When rubidium calcium indium iodide (RbCa2InI6) (space group Pmn21) is calculated with HSE06, the theoretical least direct gap is 3.96 eV.
Experiment gives Cd0.5Ca0.5O (alloy, Fm-3m) an optical gap of 2.83 eV. When calcium cadmium oxide (CaCdO2) (space group I41/amd) is calculated with HSE06, the theoretical least direct gap is 3.52 eV and the density is 5.73 g/cm³.
We ran PBE on Cs3VCO8 (space group Cm) and found that its theoretical least direct gap is 2.34 eV.
When barium vanadium oxide (BaVO3) (space group P4mm) is calculated with r2SCAN+U, the theoretical least direct gap is 0.69 eV.
We ran HSE06 on CrOF (space group Pmmn) and found that its theoretical least direct gap is 4.09 eV.
We ran r2SCAN on thallium nickel chloride (TlNiCl3) (space group P63/mmc) and found that its theoretical least direct gap is 2.51 eV.
When SnO(OH)2 (space group P1) is calculated with r2SCAN+rVV10, the theoretical least direct gap is 3.39 eV.
We ran HSE06 on MoSI (space group P-1) and found that its theoretical least direct gap is 0.90 eV.
We ran r2SCAN+D4 on LaBiOSe2 (space group P21/m) and found that its theoretical least direct gap is 0.88 eV.
When TlBiO2 (space group C2/c) is calculated with HSE06, the theoretical least direct gap is 2.77 eV.
In experiments on SrCu2SiS4 (P31), the smallest direct gap is 3.4 eV (powder, diffuse reflectance). When SrCu2SiS4 (space group I-42m) is calculated with HSE06, the theoretical least direct gap is 2.54 eV.
When Ca4MnO5 (space group I4/m) is calculated with r2SCAN+U, the theoretical least direct gap is 3.46 eV.